DFT results

Compound	Symmetry	Case	Method	Remark	Result	lab value
KCaBiI6	P312	-	PBEsol	-	bulk modulus 10 GPa	-
Ga3PSb2	Pmm2	-	AM05	-	calculated band gap 0.00 eV	-
cristobalite-type AlPO4	I-4	+0.75% uniaxial strain along [100]	HSE06	-	volume 16.1 Å³/atom	unstrained AlPO4 (P3121): volume = 12.89 Å³/atom (diffraction)
intermetallic La2AlPb	Amm2	-	MS0	-	density of states within about 0.2 eV of the Fermi level 0.951 states/eV per atom; mean Fermi velocity 2.391 10⁵ m/s	-
Ti3Ta2NbFe3Ru3	Cmm2	-	r2SCAN+rVV10	-	formation energy -0.38 eV/atom	-
intermetallic TiMo3	Fm-3m	-	r2SCAN	-	electron-phonon coupling constant λ 0.443; electrons' mean free path at 300 K 8.399 nm	-
titanium niobium gallium nitride Ti3NbGa2N2	P3m1	-	HISS	-	density of states within about 0.2 eV of the Fermi level 0.326 states/eV per atom	-
AgP3O6	P2/m	-	PBEsol	-	highest zone-centre vibration of the computed cell 850.4 cm⁻¹	-
TiMo2SiC4	P3m1	-	r2SCAN	-	formation energy 0.08 eV/atom	-
ZrMo2O8	C2/c	-2.25% uniaxial strain along [001], other dimensions held	r2SCAN	-	lowest optical phonon at the zone centre (negative if imaginary) 66.24 cm⁻¹; mean electronic relative permittivity 4.599; long-wavelength refractive index (mean over directions) 2.145	-
SiGe3O8	P-4	+1.2% biaxial strain in the (001) plane	HSE06	-	lattice constant a 5.120 Å; lattice constant c 7.492 Å; density 3.162 g/cm³; mean distance to the nearest neighbour 1.689 Å; shortest distance from Si to its first shell of neighbours 1.623 Å; longest distance from Si to its first shell of neighbours 1.623 Å	-
CuAu-ordered GaAlN2	-	under 8 GPa pressure	PBEsol	-	lattice constant a 3.103 Å; lattice constant c 4.365 Å; density 4.927 g/cm³; mean distance to the nearest neighbour 1.884 Å; shortest distance from Ga to its first shell of neighbours 1.923 Å; longest distance from Ga to its first shell of neighbours 1.923 Å	-
Sr2O5I	C2	-	LDA	-	density of states within about 0.2 eV of the Fermi level 0.422 states/eV per atom	-
β-molybdenum monoboride	-	(010) biaxial strain, ε = -0.5%	PBEsol	-	lowest optical phonon at the zone centre (negative if imaginary) 206.2 cm⁻¹	-
MnAgF6	R-3	-	MACE-MPA-0 (machine-learned potential)	-	volume 14.4 Å³/atom	-
TiSi3O8	Pmmm	-	r2SCAN	-	calculated smallest direct gap 1.489 eV	-
intermetallic Fe5Ga	C2/m	-	PBEsol	without LO-TO splitting	highest zone-center phonon frequency 333 cm-1	-
Ga5C3N	P63mc	constrained to the Al5C3N lattice	LDA	-	calculated band gap 0.47 eV	-
ZrGe2S2Se4	C2	constrained to the ZrHf2S2Se4 lattice	HSE06	doubtful	calculated smallest direct gap 0.457 eV	-
Mg2SnGeAs2P2	C2	-	PBEsol	-	mean electron effective mass 0.10 m_e	-
BaB2ZrS3O3	P1	-	r2SCAN+rVV10	-	formation energy -2.26 eV/atom	-
cadmium lanthanum oxide CdLa3O	Pm-3m	[110] axis strained uniaxially by -1%	r2SCAN	-	volume 26.2 Å³/atom	-
lanthanum gallium selenide LaGaSe2	Pmn21	-	r2SCAN	-	formation energy -1.57 eV/atom	-
scandium dioxide	C2/m	[100] axis strained uniaxially by +1.5%	PBEsol	without LO-TO splitting	highest zone-center phonon frequency 937 cm-1	-